SrCuAs (P63/mmc): calculated and measured properties

Lattice constant c
- calculated, DFT (r2SCAN): 8.57 Å
- lab: 8.452 Å (X-ray diffraction)

Lattice constant a
- calculated, DFT (r2SCAN): 4.247 Å
- lab: 4.273 Å (X-ray diffraction)